DFT results

GGA-PBE gives hexagonal B$_2$Ta a volume of 9.2 Å³ per atom. Measurements on it find a volume of 8.98 Å³/atom (diffraction).

r²SCAN gives CaTmNiGe3 (Pmmn) a density of 6.93 g/cm³, an energy above competing phases of 39 meV/atom and a states at Fermi level of 0.48 per eV per atom.

r²SCAN gives BaS$_3$V (P4/mmm, no. 123) a largest atomic moment of 1.06 μB, a magnetisation of 0.00 T, a size of the spin polarisation at Fermi level of 0.0 % and a lead of parallel spins over the best other order of -15 meV per magnetic atom.

r²SCAN predicts that AsMnTi (Pnma, no. 62) has a theoretical band gap of 0.00 eV.

r²SCAN predicts that CsMn$_4$N$_3$ (P4/mmm, no. 123) has a density of 5.41 g/cm³, an energy above competing phases of 163 meV/atom and a cohesive energy of 3.84 eV/atom.

GGA-PBEsol predicts that AsCa$_2$GePd$_4$ (Pmn2$_1$, no. 31) has a rise of pressure for each kelvin at fixed volume and 300 K by PBEsol of 4.37 MPa/K.

GGA-PBE gives FeMn$_4$Sb$_5$ (Cmcm, no. 63) a density of 7.57 g/cm³, an energy above competing phases of 28 meV/atom, a cohesive energy of 3.38 eV/atom and a states at Fermi level of 0.63 per eV per atom.

r²SCAN predicts that KCoSi2O6 (C2/c) (no spin) has a volume of 10.7 Å³ per atom.